DFT results

formula, symmetry, case, expt., functional, calculated Eg (direct) [eV]
GaIn3Te4, -, nanosheet, -, HSE06@PBE, 2.174
cubic BaZrO3, Pm-3m, +1.5% uniaxial strain along [001], "unstrained BaZrO3 (cubic perovskite, Pm-3m): smallest direct gap 4.86 eV (UV-visible transmittance)", GW (G0W0 from PBEsol), 4.928
AlGaIn2O6, #187, at 4 GPa, -, PBEsol, 2.529
WTe2, -, nanosheet, -, HSE06@PBE, 1.412
HfSnS4, P-3m1, -1.2% biaxial strain in the (0001) plane, -, r²SCAN, 1.894
alpha-Ga2O3, #167, -0.8% biaxial strain in the (0001) plane, "unstrained Ga2O3 (α (corundum), R-3c): smallest direct gap 5.3 eV", HSE06@PBE, 4.718
15R-SiC, R3m, +2.4% biaxial strain in the (0001) plane, "unstrained SiC (3C, F-43m): smallest direct gap 6.0 eV (298 K)", HSEsol, 4.178
KBa4Sb3O, I4/mcm, -0.75% biaxial strain in the (010) plane, -, r²SCAN, 1.342
AgCl, #186, -, "AgCl (phase not stated): smallest direct gap 5.46 eV (4.2 K, exciton peak plus binding energy, optical absorption)", GW (G0W0 from PBE), 2.596
GaBNAs, #187, +1% uniaxial strain along [11-20], -, HSE06@PBE, 1.232
BP, #187, -, "BP (F-43m): smallest direct gap 4.25 eV (film, photo- and electroreflectance)", HSE06@PBE, 1.236
TaAlO4, #12, -, -, HSE06@PBE, 6.349
Al3InSc3N7, #107, +6.75% shear strain between [110] and [001], -, SCAN, 0.700
Zr2HfBa3O9, #65, -, -, HSE06@PBE, 5.374
Sn3TiS8, #164, on the lattice of TiSn3Se8, -, PBE+D3(BJ), 0.533
V6Na3N11, #100, "+3.6% biaxial strain in the (100) plane, other dimensions held", -, PBEsol, 1.087
InSb3Te6, -, sheet, -, HSE06, 1.074
Ge2SiN4, P21/m, -2.4% biaxial strain in the (010) plane, -, PBE, 3.057
AlScLa2O6, #123, at 6 GPa, -, PBEsol, 2.855
K2ClBr, #123, on the lattice of Tl2ClBr, -, revPBE, 4.400
CdSn2ZnO4, P4mm, -, -, HSE06@PBE, 1.812
MoWO6, #103, -0.5% biaxial strain in the (100) plane, -, PBE0@PBE, 3.085
BiSb3Se3Te3, -, nanosheet, -, HSE06@PBE, 1.432
zinc-blende GaSb, F-43m, -, band gap 0.67 eV, revPBE+D3(BJ), 0.226